According to DFT (r2SCAN), a substitutional Sn impurity at the Sb site (site 4 of 6) in In2GaSb3 (space group P3m1, No. 156) (1 in 18) has a length of lattice vector a of 4.512 Å, a lattice parameter c of 22.53 Å, an average bond length at the dopant site (4 nearest neighbors) of 2.744 Å and a ΔV/V (per-atom volumes) of -0.059 %. According to r2SCAN+D3(BJ), In3GaSe4 (space group P1, No. 1) has a length of lattice vector a of 3.948 Å, a lattice parameter b of 6.855 Å and a lattice parameter c of 17.22 Å. At the DFT (PBEsol) level, a substitutional Sn impurity at the Al site (site 1 of 4) in NiCu5Al4 (space group P3m1, No. 156) (25% Sn) shows a length of lattice vector a of 2.775 Å, a lattice parameter c of 21.22 Å, an average bond length at the dopant site (12 nearest neighbors) of 2.930 Å and a ΔV/V (per-atom volumes) of 9.440 %. According to DFT (PBEsol), a substitutional Br impurity at the Cl site in EuBi2O4Cl (space group P4/mmm, No. 123) (1 in 4) has a length of lattice vector a of 3.877 Å, a lattice parameter c of 8.967 Å, an average bond length at the dopant site (20 nearest neighbors) of 3.575 Å and a ΔV/V (per-atom volumes) of 1.013 %. According to DFT (r2SCAN), a substitutional Hf impurity at the Sr site (14-fold site) in Sr5Al6 (space group P-6m2, No. 187) (1 in 20) has a length of lattice vector a of 5.779 Å, a lattice parameter c of 10.79 Å, an average bond length at the dopant site (14 nearest neighbors) of 3.291 Å and a ΔV/V (per-atom volumes) of -2.256 %. According to DFT (r2SCAN), a free-standing 2D crystal of Hf2Ti2SnS10 has a length of lattice vector a of 3.571 Å, a lattice parameter b of 31.10 Å and a height difference Δz between the highest and lowest atoms of 2.998 Å. According to DFT (r2SCAN), a substitutional C impurity at the S site (site 4 of 5) in ZnS (space group Cm, No. 8) (1 in 20) has a length of lattice vector a of 6.555 Å, a lattice parameter b of 3.787 Å, a lattice parameter c of 15.62 Å, an average bond length at the dopant site (4 nearest neighbors) of 2.064 Å and a ΔV/V (per-atom volumes) of -1.998 %. According to DFT (r2SCAN), Sr2Au4Al3Ge (space group P-4m2, No. 115) has a length of lattice vector a of 4.496 Å and a lattice parameter c of 10.52 Å. According to DFT (r2SCAN), a substitutional Bi impurity at the Si site in Zr6MnSi2 (space group P-62m, No. 189) (16.7% Bi) has a length of lattice vector a of 7.539 Å, a lattice parameter c of 3.625 Å, an average bond length at the dopant site (9 nearest neighbors) of 3.016 Å and a ΔV/V (per-atom volumes) of 2.727 %. According to DFT (r2SCAN), a substitutional P impurity at the S site (site 1 of 3) in wurtz-stannite Cu2CdSnS4 (1 in 16) has a length of lattice vector a of 7.815 Å, a lattice parameter b of 6.738 Å, a lattice parameter c of 6.446 Å, an average bond length at the dopant site (4 nearest neighbors) of 2.359 Å and a ΔV/V (per-atom volumes) of 0.056 %. According to DFT (r2SCAN), CdO (space group Pmmn) has a length of lattice vector a of 3.745 Å, a lattice parameter b of 11.39 Å and a lattice parameter c of 4.928 Å. According to DFT (r2SCAN), a substitutional Cd impurity at the Ag site (next to 2 Ag and 10 Au) in Au7Ag3 (space group C2/m, No. 12) (6.67% Cd) has a length of lattice vector a of 14.87 Å, a lattice parameter b of 4.113 Å, a lattice parameter c of 5.811 Å, an average bond length at the dopant site (12 nearest neighbors) of 2.921 Å and a ΔV/V (per-atom volumes) of 0.228 %. When ZrTe (P-6m2) is measured, a = 3.763, c = 3.862 Å (diffraction). According to DFT (r2SCAN), ZrTe (space group P-6m2, No. 187) has a length of lattice vector a of 3.806 Å, a lattice parameter c of 3.869 Å, a mass per unit volume of 7.486 g/cm3, a ⟨dNN⟩ of 2.928 Å and a mean interatomic distance between tellurium and its 6 nearest neighbouring atoms of 2.928 Å. According to DFT (PBEsol), Zn8S3Se2Te3 (space group Pm, No. 6) has a length of lattice vector a of 6.965 Å, a lattice parameter b of 4.034 Å and a lattice parameter c of 13.36 Å. In the lab, BeO (α, P63mc) shows a density of 3.01 g/cm³. At the hybrid DFT (HSE06) level, BeO (space group F-43m, No. 216) shows a length of lattice vector a of 3.788 Å, a mass per unit volume of 3.055 g/cm3, a ⟨dNN⟩ of 1.640 Å and a min. internuclear distance of 1.640 Å. According to DFT (PBEsol), a substitutional Si impurity at the Ge site (4-fold site) in La2Zn4SnGe3 (space group C222, No. 21) (1 in 9) has a length of lattice vector a of 6.303 Å, a lattice parameter b of 6.305 Å, a lattice parameter c of 10.10 Å, an average bond length at the dopant site (4 nearest neighbors) of 2.555 Å and a ΔV/V (per-atom volumes) of -0.551 %. At the DFT (PBEsol) level, MnFeCoNi (space group I-4m2, No. 119) shows a length of lattice vector a of 3.461 Å, a lattice parameter c of 6.918 Å, a mass per unit volume of 9.154 g/cm3, a ⟨dNN⟩ of 2.447 Å and a min. internuclear distance of 2.447 Å. According to DFT (r2SCAN), V2Co2Zn (space group P4/mbm) has a length of lattice vector a of 6.714 Å and a lattice parameter c of 2.689 Å. According to DFT (r2SCAN), a substitutional Li impurity at the Zn site in Cu3Zn (space group I4/mmm, No. 139) (1 in 9) has a length of lattice vector a of 3.625 Å, a lattice parameter c of 7.228 Å, an average bond length at the dopant site (12 nearest neighbors) of 2.560 Å and a ΔV/V (per-atom volumes) of -0.304 %. At the hybrid DFT (HSE06) level, Na2Li2CaBi2 (space group R-3m) shows a length of lattice vector a of 4.943 Å, a lattice parameter c of 26.34 Å, a mass per unit volume of 4.629 g/cm3, a ⟨dNN⟩ of 3.050 Å and a min. internuclear distance of 2.860 Å. According to DFT (r2SCAN), RbK3Au2P2 (space group Pm, No. 6) has a length of lattice vector a of 6.147 Å, a lattice parameter b of 6.259 Å and a lattice parameter c of 6.256 Å. According to DFT (r2SCAN), Au substituting for Pt in Pt2CuGa (space group P4/mmm) (25% Au) has a length of lattice vector a of 3.961 Å, a lattice parameter c of 3.641 Å, an average bond length at the dopant site (12 nearest neighbors) of 2.727 Å and a ΔV/V (per-atom volumes) of 2.290 %. At the DFT (r2SCAN) level, Pd5Ag (space group P4/mmm, No. 123) shows a length of lattice vector a of 2.768 Å, a lattice parameter c of 11.97 Å, a mass per unit volume of 11.59 g/cm3, a ⟨dNN⟩ of 2.765 Å and a mean interatomic distance between silver and its 12 nearest neighbouring atoms of 2.822 Å. At the DFT (r2SCAN) level, Ti5Si (space group R32, No. 155) shows a length of lattice vector a of 5.033 Å, a lattice parameter c of 13.27 Å, a mass per unit volume of 4.578 g/cm3, a ⟨dNN⟩ of 2.729 Å and a min. internuclear distance of 2.674 Å. According to DFT (r2SCAN), Ga2B3P5 (space group Imm2, No. 44) has a length of lattice vector a of 3.437 Å, a lattice parameter b of 17.56 Å and a lattice parameter c of 4.876 Å. Measurements on LiO (P63/mmc) find a density of 2.31 g/cm³. At the hybrid DFT (HSE06) level, LiO (space group P4_2/mnm, No. 136) shows a length of lattice vector a of 4.771 Å, a lattice parameter c of 3.410 Å, a mass per unit volume of 1.963 g/cm3, a ⟨dNN⟩ of 1.698 Å and a mean interatomic distance between lithium and its 4 nearest neighbouring atoms of 1.916 Å. At the DFT (r2SCAN) level, LaY5As6 (space group C2/m, No. 12) shows a length of lattice vector a of 7.215 Å, a lattice parameter b of 12.50 Å and a lattice parameter c of 7.215 Å. At the DFT (r2SCAN) level, a substitutional Sn impurity at the Ir site in L10 VIr (1 in 16) shows a length of lattice vector a of 2.737 Å, a lattice parameter c of 3.692 Å, an average bond length at the dopant site (12 nearest neighbors) of 2.789 Å and a ΔV/V (per-atom volumes) of 1.365 %. At the DFT (PBEsol) level, Ti3Co2Cu (space group P4/mmm, No. 123) shows a length of lattice vector a of 2.952 Å, a lattice parameter c of 8.990 Å, a mass per unit volume of 6.889 g/cm3, a ⟨dNN⟩ of 2.555 Å and a min. internuclear distance of 2.541 Å. Measurements on YTaO4 (C2/c) find b = 10.931 Å (powder X-ray diffraction, on the paper's own axes). According to hybrid DFT (HSE06), M-YTaO4 (space group C2/c) has a length of lattice vector a of 6.966 Å, a lattice parameter b of 10.96 Å and a lattice parameter c of 5.048 Å. According to DFT (r2SCAN), a free-standing 2D crystal of TaGeTe4 has a length of lattice vector a of 3.850 Å, a lattice parameter b of 10.94 Å and a height difference Δz between the highest and lowest atoms of 7.223 Å. According to DFT (PBEsol), P substituting for Se in NpOSe (space group P4/nmm) (1 in 8) has a length of lattice vector a of 3.798 Å, a lattice parameter c of 6.870 Å, an average bond length at the dopant site (13 nearest neighbors) of 3.094 Å and a ΔV/V (per-atom volumes) of -1.164 %.